Calculated properties

* famatinite-type Cu3SbSe4: r²SCAN+D4 calculated bandgap 0.00 eV [measured: band gap 0.31 eV (300 K, reported gaps scatter widely, probably defects, absorption)]
* bismuth telluroiodide (P3m1), cell and ions relaxed in r2SCAN+rVV10: mBJ calculated bandgap 1.60 eV [measured: optical gap 0.45 eV (295 K, indirect edge, includes participating phonon energy, absorption edge)]
* HfPtSn (F-43m): r²SCAN0 calculated bandgap 2.01 eV
* omeiite (OsAs2), at the r²SCAN equilibrium geometry: G0W0@r²SCAN calculated bandgap 0.98 eV [measured: optical gap 0.9 eV (298 K, approximate, diffuse reflectance)]
* Ba3Bi2TeO9 (P-3c1), at the r²SCAN equilibrium geometry: CAM-B3LYP calculated bandgap 5.89 eV
* indium(III) telluride (Imm2), cell and ions relaxed in r2SCAN+rVV10: PBE0 calculated bandgap 1.54 eV [measured: In2Te3 (F-43m): band gap 1.2 eV]
* CsNO3 (P31): rev-vdW-DF2 calculated bandgap 3.36 eV
* barium zinc fluoride (Cmc2_1): optB86b-vdW calculated bandgap 4.71 eV
* Nd3Ga3Ge2O10S3 (P-62c), on the r2SCAN structure: HISS (remark: 4f levels left out) calculated bandgap 5.31 eV
* sodium chlorate (P2_13): vdW-DF3-opt2 calculated bandgap 5.50 eV
* La4FeSb2Se10 (Pbcm), on the r2SCAN+rVV10 structure: r²SCAN0 calculated bandgap 2.61 eV
* Bi4Ge3O12 (I-43d): revPBE calculated bandgap 3.50 eV [measured: band gap 4.1 eV (eulytite, 298 K, approximate)]
* CsPbI2Br (Pnma), cell and ions relaxed in r2SCAN+rVV10: PBE0 calculated bandgap 3.00 eV
* B2 cesium bromide, cell and ions relaxed in r2SCAN+rVV10: G0W0@r²SCAN calculated bandgap 7.42 eV [measured: band gap 7.3 eV (CsCl type, mostly low-temperature values)]
* ICl (P21/c): r²SCAN0 calculated bandgap 3.83 eV
* beryllium silicate (R-3): HSE06+D3 calculated bandgap 8.02 eV [measured: band gap 8.5 eV (single crystal, 300 K, estimate from VUV reflection and luminescence excitation spectra)]